{"compound": "monoclinic HfO2", "method": "r2SCAN", "K0 [GPa]": 207, "experimental value": "bulk modulus = 195 GPa (X-ray diffraction under pressure)"}
{"compound": "rhombohedral vanadium chromium silicide (V3Cr3Si2)", "space_group": "#155", "method": "r2SCAN", "K0 [GPa]": 239}
{"compound": "trigonal yttrium aluminum germanide (YAl2Ge2)", "space_group": "#164", "method": "r2SCAN", "shear modulus of elasticity [GPa]": 40, "Young's modulus of elasticity [GPa]": 102}
{"compound": "tetragonal intermetallic Mg4Ag3", "space_group": "#139", "method": "r2SCAN", "volume [Å3/atom]": 18.6}
{"compound": "alpha-MgSO4", "method": "r2SCAN+rVV10", "magnetic moment per atom [μB/atom]": 0.00}
{"compound": "Cu2InGaTe4", "space_group": "I-4", "method": "derived from AMSET without the carriers' screening of phonons (r2SCAN's bands fitted to HSE06's, with spin-orbit coupling), and from the phonons' Boltzmann equation (r2SCAN+rVV10)", "maximum p-type thermoelectric figure of merit at 600 K (κL scaled from 300 K)": 0.344}
{"compound": "triclinic Pr2SiO4CN2", "space_group": "#2", "method": "r2SCAN+rVV10", "D_calc [g/cm3]": 5.12, "E_compound − E_competing phases [meV atom⁻¹]": -31}
{"compound": "Li3TaO4", "space_group": "P2/c", "method": "r2SCANh", "remark": "without LO-TO splitting", "highest Γ-point phonon frequency [cm⁻¹]": 821}
{"compound": "tetragonal vanadium germanide (V5Ge)", "space_group": "#131", "system": "wavelength: 633, thickness: 10", "method": "r2SCAN", "minimum plasma energy over polarizations [eV]": 1.88, "second-largest principal plasma energy ħω_p as a fraction of the largest": 1, "reflectivity at 633 nm [%]": 60, "−ε1/ε2 at 633 nm": 0.08, "CIE L*": 81, "colour coordinate a*": 1}
{"compound": "(010)-oriented monoclinic MnLaSrSbO6 surface", "space_group": "#7", "method": "r2SCAN+U", "ionization potential [eV]": 4.92}
{"compound": "ferroelectric orthorhombic ZrO2", "method": "r2SCAN", "electronic part of the relative permittivity (εel)": 5.04, "minimum optical phonon frequency at q = 0 [cm⁻¹]": 121, "ω_max(Γ) with LO–TO splitting [cm⁻¹]": 792, "mean polar phonon frequency [cm⁻¹]": 219, "experimental value": "ZrO2 (phase not stated): electronic permittivity = 4.8 (refractive index squared)"}
{"compound": "tetragonal Bi4Sr8OF2", "space_group": "#139", "method": "r2SCAN", "E_f [eV atom⁻¹]": -2.01}
{"compound": "orthorhombic intermetallic Hf2Zn3", "space_group": "#63", "method": "r2SCAN", "spectral width of the hyperbolic region [eV]": 0.00, "C* (CIE L*C*h)": 4, "CIE L*": 72, "colour coordinate a*": 3, "yellowness (b*)": 2, "minimum plasma energy over polarizations [eV]": 2.37}
{"compound": "orthorhombic copper magnesium oxide (CuMg2O3)", "space_group": "#71", "method": "r2SCAN+U", "calculated bandgap energy [eV]": 1.14}
{"compound": "Zn2SnGeN4", "space_group": "Pmn21", "method": "r2SCANh, of the electrons alone, at long wavelengths", "Δn": 0.065, "refractive index": 2.402}
{"compound": "tetragonal Ag3SbSe4", "space_group": "#121", "method": "r2SCAN+rVV10", "volume [Å3/atom]": 27.1}